Calculated properties

## scandium gallium oxide ScGaO3 in C2/m, (100) face, 12.7 Å film
PBE results
surface energy: 0.51 J m-2

## ordered GeS0.25Se0.25Te0.5 in Pm, atomically thin sheet, 1 layer
LDA results
hole effective mass (harmonic mean over directions): 0.179 m_0

## manganese bismuth telluride MnBi2Te4 in R-3m, atomically thin sheet, 1 layer
r2SCAN+rVV10 results
magnetic moment per atom: 0.71 μ_B/atom

## zinc telluride ZnTe in F-43m, (110) face, 4.4 Å film
HSE06 results
ionisation energy: 5.94 eV
expt.: ionisation energy 5.76 eV ((110) face)

## scandium copper gallium oxide ScCu2GaO4 in P-3m1, zinc-on-gallium substitution (Zn_Ga), 1 in 4
PBEsol results
net spin magnetic moment per cell: 1 Bohr magnetons
largest local spin magnetic moment μ_spin: 0.098 Bohr magnetons

## gallium aluminum nitride GaAl2N3 in P3m1, neutral aluminum vacancy (V_Al) (site 2 of 4), 48-atom cell, from the pure elements
PET-OMat-S (machine-learned potential) results
energy of formation: 8.59 eV

## ordered Hf0.5Ti0.5O2(100) surface in I-4m2, 3.9 Å film
LDA results
surface energy: 0.90 J m-2

## LaB4C2 in Amm2, zirconium-on-lanthanum substitution (Zr_La), 1 in 4
PBE results
cell length a: 3.924 Å
cell length b: 5.975 Å
unit cell dimension c: 5.703 Å
doped-site bond distance d_avg, averaged over the 24 nearest neighbours: 3.010 Å
atomic volume change ΔΩ/Ω0: -1.051 %